Calculated properties

crystal & theory & share of the lattice thermal conductivity that is tunnelling between modes at 300 K by the Boltzmann equation in r2SCAN [%] & ratio of the best direction's lattice thermal conductivity to the worst's at 300 K by the Boltzmann equation in r2SCAN & lattice thermal conductivity in its worst direction at 300 K by the Boltzmann equation in r2SCAN [W/(m K)] & mean width of the phonons, as a share of their frequency, at 300 K by the Boltzmann equation in r2SCAN [%] & mean lattice thermal conductivity at 300 K by the Boltzmann equation in r2SCAN [W/(m K)] & experiment \\
\hline
hexagonal molybdenum ditelluride & Boltzmann equation in r2SCAN+rVV10 & 0.13 & 10.85 & 2.41 & 0.39 & 18.23 & thermal conductivity = 2.5 W/(m K) (single crystal, along c, 300 K, TDTR) \\